crystal & symmetry & case & functional & remark & result & expt. \\
\hline
In2Si2O7 & C2/m & - & r²SCANh & - & calculated E_gap 4.59 eV & - \\
Al5Sb3Te3 & Cm & temperature: 300 & Boltzmann equation in r²SCAN & - & Tr(κ_L)/3 at room temperature from DFT (r2SCAN) and the Boltzmann transport equation 10.21 W/m-K; lowest principal lattice thermal conductivity at room temperature from the phonon Boltzmann equation with r2SCAN force constants 9.20 W/m-K; max/min LTC anisotropy at room temperature (DFT-r2SCAN + BTE) 1.24; average frequency-normalised phonon broadening at room temperature at the r2SCAN level 0.4 %; r2SCAN coherence fraction κ_C/(κ_P + κ_C) at room temperature 0.67 % & - \\
Cu2MgSiTeSe3 & Cm & - & DD-RSH-CAM with spin-orbit coupling & - & calculated DD-RSH-CAM minimum direct gap minus fundamental gap 0.00 eV & - \\
Pd13Zn3 & Amm2 & - & r2SCAN & - & average volume per atom 14.6 A^3/atom & - \\
RbKSbF5 & Cmcm & - & HSEsol & - & average volume per atom 18.0 A^3/atom & - \\
Zn2SiTe4 & Pnma & - & HSE06 & - & calculated E_gap 1.66 eV & - \\
BiSbTeSe2 & R3m & - & perturbation theory (r²SCAN) & - & high-frequency dielectric constant used as input to AMSET 21.1 & - \\
Ta2Nb10RhAu3 & Pmmm & - & r²SCAN, from the optical spectrum & - & intraband plasma frequency 2.65 eV & - \\
Lu3CuO6 & P-1 & - & r²SCAN+U & without LO-TO splitting & maximum zone-center phonon frequency (no LO-TO splitting) 647 cm⁻¹ & - \\
CuNbTe2 & P21/m & - & optB86b-vdW & - & E_f -0.32 eV atom⁻¹ & - \\
LuZnGaO4 & P2/m & temperature: 600, bands: hse06, carriers: holes, doping: 19 & r²SCAN's bands fitted to HSE06's (with spin-orbit coupling) & - & E_g of the adopted band structure in HSE06 with spin-orbit interaction 3.86 eV & - \\
MgNiIn4 & P4/mmm & (001) surface, no spin & r²SCAN+rVV10 & - & workfunction 3.45 eV & - \\
antiperovskite Sr3GeO & Pnma & - & DD-r²SCANH with spin-orbit coupling & - & offset of the lowest direct gap above the band gap computed with DD-r²SCANH 0.00 eV & - \\
LuHf5Si4 & Amm2 & - & r2SCAN & - & compression modulus 135 GPa & - \\
PbBeGeO4 & Cm & - & HSE06 & - & calculated lowest direct bandgap 5.23 eV & - \\
LaBi & Fm-3m & (100) surface & r2SCAN & - & specific surface energy 0.51 J/m2 & - \\
Ni6ZnSn & P-6m2 & - & r2SCAN & - & middle principal plasma frequency normalised by the highest 0.66; solar absorptance of a flat surface 34 %; visible light transmission (VLT) at 10 nm film thickness 24 %; −ε_1/ε_2 at 633 nm 0.43; reflectivity at 633 nm 65 %; reflectance difference between polarizations at 633 nm 5 points & - \\
Bi24V2O41 & P222 & - & r²SCAN, for one domain at 0 K & - & magnitude of d_33 along [001] 0.0 pC/N & - \\
ferberite (iron(II) tungstate) & - & - & r²SCAN+U+rVV10 & - & average volume per atom 11.2 A^3/atom & volume = 11.26 Å³/atom (diffraction) \\
K2Ba2O3 & R-3m & - & r2SCAN & - & shear modulus G 22 GPa; elastic modulus (E) 55 GPa & - \\
CuPt-ordered GaAlAs2 & - & - & PBEsol, with HSE06's band energies & - & acoustic phonon contribution to electron resistivity (to the nearest 5%) 10 %; electron momentum scattering time 290 fs; electron mobility μ_e along the most favorable axis, from full electron–phonon matrix elements 5300 cm2/V·s; n-type Seebeck coefficient magnitude predicted by that model for 10¹⁸ carriers/cm³ 170 μV K⁻¹; DOS effective mass m*_d of electrons with HSE06 band energies 0.10 mₑ; acoustic-phonon share of the inverse hole mobility 1/μ_h (nearest 5%) 20 % & - \\
Na2LiMn(CO3)(PO4) & P1 & - & r²SCAN+U & - & frequency of the lowest-lying optic mode at the zone centre 61 cm⁻¹ & - \\
Hf6NiTe2 & P-62m & - & r2SCAN & - & E_f -0.50 eV atom⁻¹ & - \\
NaSr3 & Pm-3m & (111) surface & r2SCAN & - & specific surface energy 0.31 J/m2 & - \\